Calculated properties

Ca1 La1 Se2 (space group P4/mmm, tetragonal)
functional: DFT (LDA)
average volume per atom: 25.8 Å3/atom

Cu4 V3 (space group P6/mmm, hexagonal)
functional: vdW-DF-cx
average volume per atom: 12.5 Å3/atom

TiVMoCo (space group Imm2)
functional: r²SCAN+rVV10
average volume per atom: 13.4 Å3/atom

Fe1 Mg1 Pt2 (space group P4/mmm, tetragonal), -0.5% biaxial strain in the (001) plane
functional: DFT-PBEsol
average volume per atom: 14.3 Å3/atom

GaAlAsSb (space group P3m1)
functional: PET-OMAD-S (machine-learned potential)
average volume per atom: 25.6 Å3/atom

Cd1 La2 N2 (space group I4/mmm, tetragonal)
functional: PET-MAD-S 1.6 (machine-learned potential)
remark: doubtful: it relaxed to a cell whose proportions differ from the given one's by over 8%
average volume per atom: 20.2 Å3/atom

Cl3 Cs2 K1 (space group P-3m1, trigonal)
functional: MS0
average volume per atom: 39.1 Å3/atom

Au1 Ti1 Zn1 (space group P63/mmc, hexagonal)
functional: DFT (r2SCAN)
average volume per atom: 16.1 Å3/atom

Pd3 Pt1 (space group I4/mmm, tetragonal)
functional: WC
average volume per atom: 14.8 Å3/atom

Al3 In1 Te4 (space group Pm-3m, cubic)
functional: PBEsol+D3(BJ)
average volume per atom: 24.5 Å3/atom

B1 F4 H3 O1 (space group P-1, triclinic), at 4.5 GPa
functional: r²SCAN+D3(BJ)
average volume per atom: 7.6 Å3/atom
expt.: B1 F4 H3 O1 (P-1) at ambient pressure: volume 9.84 Å³/atom (diffraction)

As1 La1 N1 Zn1 (space group R3m, rhombohedral)
functional: DFT-PBEsol
average volume per atom: 20.1 Å3/atom

Ga3 Hf1 Zn3 (space group R-3m, rhombohedral)
functional: DFT-PBEsol
average volume per atom: 17.4 Å3/atom

B1 O2 S1 Y1 (space group Cmc21, orthorhombic)
functional: hybrid DFT (HSE06)
average volume per atom: 18.5 Å3/atom

LiScTe2 (space group P-3m1)
functional: rMS-RPBEl
average volume per atom: 26.6 Å3/atom

Mg2 Pb3 S3 Se2 (space group R-3m, rhombohedral)
functional: DFT-PBEsol
average volume per atom: 23.5 Å3/atom

Hf1 S2 Te2 Zr1 (space group P-3m1, trigonal), +1.5% biaxial strain in the (0001) plane
functional: DFT (LDA)
average volume per atom: 24.6 Å3/atom

LuNbSi (space group P4/nmm)
functional: PET-OMat-S (machine-learned potential)
average volume per atom: 20.0 Å3/atom

Mo1 Nb1 Zr1 (space group P3m1, trigonal)
functional: PET-OMAD-S (machine-learned potential)
average volume per atom: 17.8 Å3/atom

SrAgGe3 (space group Fmm2)
functional: optB88-vdW
average volume per atom: 23.5 Å3/atom

NiCu3In2 (space group P-3m1), -1.2% biaxial strain in the (10-10) plane
functional: hybrid DFT (HSE06)
average volume per atom: 14.5 Å3/atom

In2AlP2As (space group P3m1), -0.5% biaxial strain in the (0001) plane
functional: DFT-PBEsol
average volume per atom: 24.4 Å3/atom

luzonite Cu3AsS4, +2% uniaxial strain along [100]
functional: hybrid DFT (HSE06)
average volume per atom: 18.6 Å3/atom
expt.: unstrained Cu3AsS4 (Pmn21): volume 18.46 Å³/atom (diffraction)

Ge6 S2 Se1 Te3 (space group Cm, monoclinic)
functional: DFT-PBEsol
average volume per atom: 23.3 Å3/atom